Computed values

We ran r2SCAN on Hf2ZrS6 [Cm, No. 8] and found that its a is 18.75 Å, its b-axis length is 3.691 Å, its c lattice constant is 5.926 Å, its ρ is 5.189 g/cc, its mean NN distance is 2.526 Å and its β (conventional cell) is 90.49 degrees.

We ran MACE-MPA-0 (machine-learned potential) on Y2O2Te [P-3m1] and found that its volume per atom is 19 Å3/atom.

When scheelite-type scandium vanadate [I4_1/a, No. 88] ((001) biaxial strain, ε = +0.75%) is calculated with r2SCAN, the lowest zone-center optical phonon frequency (negative if imaginary) is 186.1 cm-1, the direction-averaged optical dielectric constant is 5.532, the zero-frequency electronic refractive index (directional average) is 2.352 and the birefringence (ne − no) is -0.163.

We ran MACE-MPA-0 (machine-learned potential) on copper(II) phosphide (Cu3P2) [P-4m2, No. 115] and found that its bulk elastic modulus is 108 GPa.

We ran MACE-MPA-0 (machine-learned potential) on ordered Zn0.5Cd0.5SnO3 [R3, No. 146] and found that its VRH shear modulus G is 69.61 GPa, its aggregate Young's modulus Y (VRH) is 182.5 GPa, its highest Γ-point phonon frequency of the simulation cell is 663.1 cm-1, its enthalpy of mixing ΔH_mix from the R3c end members ZnSnO3 and CdSnO3 is 9.427 meV per atom, its νH is 0.311 and its polycrystalline longitudinal sound velocity is 6.066 km s⁻¹.

We ran r2SCAN on Mg2ZnO3 [I4/mmm, No. 139] (-1.6% strain applied along the [001] axis) and found that its a is 3.004 Å, its c lattice constant is 12.46 Å, its ρ is 4.787 g/cc, its mean NN distance is 2.071 Å, its shortest O–neighbor distance in the first coordination shell is 2.064 Å and its longest O–X distance (X = first-shell neighbor) is 2.124 Å.

When 3R-tungsten disulfide [R3m, No. 160] ((0001) biaxial strain, ε = +4.5%) is calculated with r2SCAN+D3(BJ) (remark: doubtful: two programs disagree under rev-vdW-DF2), the c-axis component of the lattice thermal conductivity tensor at 300 K is 3.932 W/(m K). Measurements on unstrained WS2 (P63/mmc) find a thermal conductivity of 2.9 W/(m K) (along c, 295 K, frequency-domain thermoreflectance).

When Ta2TiFe3Co3Si3 [Imm2] is calculated with PBEsol, the bulk elastic modulus is 247 GPa.

When Mn2P [I4/mcm] (+3.6% shear strain between [001] and [110]) is calculated with MS-PBEl, the near-Fermi-level density of states (DOS, window half-width ≈ 0.2 eV) is 1.001 states/eV per atom, the E(ε) − E(0) is 6.509 meV per atom and the shearing stress is 5.257 GPa.

When BaIn2S2Se2 [Cccm] is calculated with AM05, the computed bandgap is 2.1 eV.

When ordered Ba0.5Sr0.5TaO3 [P4/mmm, No. 123] is calculated with vdW-DF-cx, the computed bandgap is 0.0 eV.

When Cs2Pt [Fm-3m] is calculated with HSE06, the computed smallest valence-to-conduction band gap at the same k-point is 2.258 eV.